According to PET-OMat-S (machine-learned potential), IrRh2Al3 (space group C2/m) has a mean atomic volume of 14 Å^3/atom. At the PET-MAD-S 1.6 (machine-learned potential) level, InSc3N4 (space group P-6m2) shows a mean atomic volume of 14 Å^3/atom. Measurements on unstrained CdF2 (Fm-3m) find a volume of 13.03 Å³/atom (diffraction). At the PET-MAD-S 1.6 (machine-learned potential) level, CdF2 (space group P4_2/mnm) ((001) plane strained biaxially by -1.2%) shows a mean atomic volume of 15 Å^3/atom. Experimentally, Pt (Fm-3m) has a volume of 15.08 Å³/atom (diffraction). According to GFN1-xTB (tight binding), Pt has a mean atomic volume of 17 Å^3/atom. At the PBE level, Fe2Co3Pt3 (space group P-4m2) (-0.8% biaxial strain in the (001) plane) shows a mean atomic volume of 13 Å^3/atom. According to PET-OMat-S (machine-learned potential), Pb2NbTiO6 (space group P4/mmm) ((110) plane strained biaxially by +1.2%) has a mean atomic volume of 13 Å^3/atom. Measurements on NiSi (Pnma) find a volume of 12.10 Å³/atom (diffraction). According to LDA, NiSi (space group Pmmn) has a mean atomic volume of 11 Å^3/atom. In the lab, unstrained AgLa (Pm-3m) shows a volume of 26.58 Å³/atom (diffraction). According to PBE, CsCl-type AgLa (space group Pm-3m) ((001) plane strained biaxially by -1%) has a mean atomic volume of 28 Å^3/atom. At the SevenNet-0+D3(BJ) (machine-learned potential) level, Bi2Te2Se (space group R-3m) shows a mean atomic volume of 32 Å^3/atom. At the PW91 level, Cu3TaAs2I2 (space group Cmm2) ((010) plane strained biaxially by +0.75%) shows a mean atomic volume of 26 Å^3/atom. When unstrained InSb (F-43m) is measured, the volume is 33.85 Å³/atom (diffraction). At the PET-OMAD-S+D3(BJ) (machine-learned potential) level, wurtzite InSb (space group P63mc) (-1.5% biaxial strain in the (0001) plane) shows a mean atomic volume of 33 Å^3/atom. According to MACE-MPA-0 (machine-learned potential), CoTe (space group P63/mmc) (+0.75% biaxial strain in the (0001) plane) has a mean atomic volume of 18 Å^3/atom. At the SevenNet-l3i5 (machine-learned potential) level, Al3InSb2As2 (space group Pmm2) shows a mean atomic volume of 29 Å^3/atom. According to LDA, CuGe3Te4 (space group Cmmm) (uniaxial strain ε = +1.6% along [001]) has a mean atomic volume of 24 Å^3/atom. At the PBE+D3 level, In3GaAs4 (space group P-43m) (+1.6% uniaxial strain along [111]) shows a mean atomic volume of 28 Å^3/atom. At the MACE-MPA-0 (machine-learned potential) level, TlSbZr2O6 (space group Amm2) shows a mean atomic volume of 15 Å^3/atom.